## B2 KCl in Pm3̄m, (1 1 0) slab, 13.6 Å film
PBE results
ionization energy: 5.6 eV
expt.: KCl (Fm-3m): ionisation energy 8.6 eV (slow-electron absorption)

## HfSiC₂ in R3m, (112̄0) slab, 6.6 Å film
HSE06@PBE results
ionization energy: 4.2 eV

## orthorhombic LaScO3 in Pnma, (100) surface, 5.8 Å film
r²SCAN+D3(BJ) results
ionization energy: 5.5 eV

## ScInN2 in P4/mmm, (110) surface, 9.1 Å film
r2SCAN results
ionization energy: 3.9 eV